GGA-PBEsol predicts that Nb6Fe2CuNi [Fmm2, no. 42] has an enthalpy of formation of 0.09 eV per atom.

GGA-PBEsol predicts that RbNaCuP [P21/m] has an enthalpy of formation of -0.30 eV per atom.

PET-OMAD-S (machine-learned potential) gives Ca4Zn2N2BiSb [I4/mmm, no. 139] an enthalpy of formation of -0.77 eV per atom.

r2SCAN+D3(BJ) gives BiSb7O4S8 [I4mm, no. 107] an enthalpy of formation of -0.71 eV per atom.

mBEEF predicts that Pb3Se2Te [P2/m] (remark: doubtful: it includes the strain energy of another functional's geometry) has an enthalpy of formation of -0.48 eV per atom.

r2SCAN+rVV10 predicts that Mg3Ni2In2 [R-3m] (remark: doubtful: it includes the strain energy of another functional's geometry) has an enthalpy of formation of -0.18 eV per atom.

PET-OMat-S+D3(BJ) (machine-learned potential) gives RhAsP [P21, no. 4] an enthalpy of formation of -0.61 eV per atom.

vdW-DF2 predicts that La2Y4Sn3O2 [I4/mmm, no. 139] (remark: doubtful: it includes the strain energy of another functional's geometry) has an enthalpy of formation of -1.60 eV per atom.

r²SCAN gives InAl4P4As [R3m, no. 160] an enthalpy of formation of -0.63 eV per atom.

HSE predicts that PdRh4Pt3Ag4 [Cm] has an enthalpy of formation of 0.10 eV per atom.

DFT-LDA gives Hg3STe2 [Imm2] an enthalpy of formation of -0.18 eV per atom.

MACE-MPA-0 (machine-learned potential) gives Rb8Na4BiAs3 [Imm2, no. 44] an enthalpy of formation of -0.33 eV per atom.

r²SCAN gives Co2PdNi5 [R3m, no. 160] an enthalpy of formation of 0.06 eV per atom.

MACE-MPA-0+D3(BJ) (machine-learned potential) predicts that Sc6IrO12 [R-3, no. 148] has an enthalpy of formation of -3.15 eV per atom.

HSE predicts that CsRbH2Cl4 [I422] has an enthalpy of formation of -1.34 eV per atom.

AM05 gives Hg2SnGeAs3P [P1, no. 1] (remark: doubtful: it includes the strain energy of another functional's geometry) an enthalpy of formation of -0.09 eV per atom.

vdW-DF-C09 predicts that CoAg3Cu2 [C2/m] (remark: doubtful: it includes the strain energy of another functional's geometry) has an enthalpy of formation of 0.24 eV per atom.

PET-MAD-S 1.6 (machine-learned potential) gives In4AlGaF12 [C2/m, no. 12] an enthalpy of formation of -2.75 eV per atom.

GGA-PBEsol gives Ru4Ir5Co3 [P3m1, no. 156] an enthalpy of formation of 0.07 eV per atom.

BEEF-vdW gives In2SnGeGa2Te6 [Amm2] an enthalpy of formation of -0.21 eV per atom.

rev-vdW-DF2 gives W3S2Te2Se2 [Imm2] an enthalpy of formation of -0.47 eV per atom.

BEEF-vdW gives BiIn3Sb2Te9 [Cm, no. 8] (remark: doubtful: it includes the strain energy of another functional's geometry) an enthalpy of formation of -0.19 eV per atom.

optB88-vdW gives In10Sn4Bi [I4/m, no. 87] (remark: doubtful: it includes the strain energy of another functional's geometry) an enthalpy of formation of 0.10 eV per atom.

rev-vdW-DF2 predicts that BaSrPt [P3m1, no. 156] (remark: doubtful: it includes the strain energy of another functional's geometry) has an enthalpy of formation of -0.61 eV per atom.

PET-MAD-S 1.6 (machine-learned potential) gives TiSi6C7 [Imm2] an enthalpy of formation of -0.30 eV per atom.

TM predicts that Hf3TiV2Si4Ge2 [Pmm2, no. 25] (remark: doubtful: the cell isn't fully relaxed) has an enthalpy of formation of -0.49 eV per atom.

DFT-LDA predicts that Pt5Cu3 [R-3m, no. 166] has an enthalpy of formation of -0.13 eV per atom.

GGA-PBEsol predicts that ordered RaI0.5Br3.5 [P1, no. 1] has an enthalpy of formation of -1.49 eV per atom.

As measured, GeS (Pnma) has a formation enthalpy of -69 kJ/mol (orthorhombic). rev-vdW-DF2 gives orthorhombic GeS [Pnma] an enthalpy of formation of -0.40 eV per atom.

HSE gives Pb2TeO5 [C2/m] (remark: doubtful: it includes the strain energy of another functional's geometry) an enthalpy of formation of -1.02 eV per atom.

GGA-PBEsol predicts that Ta8Ru [I4/mmm] has an enthalpy of formation of -0.13 eV per atom.

Experiment gives Zr5Al3 (I4/mcm) a formation enthalpy of -384 kJ/mol, or -0.4975 eV/atom (Knudsen effusion). GGA-PBEsol gives Zr5Al3 [I4/mcm, no. 140] an enthalpy of formation of -0.38 eV per atom.